First-principles data

With HSE06+D3, we obtain for HfPb2O6 (space group Pbcn, #60) a theoretical band gap of 2.48 eV.

With a hybrid's calculation of manganese's light (HSE06 ΔSCF on r²SCAN+U's structure, scaled to measurement), we obtain for KMgPO4·6H2O (space group Pmn2_1, #31) a photon energy of Mn(II) emission of 1.68 eV.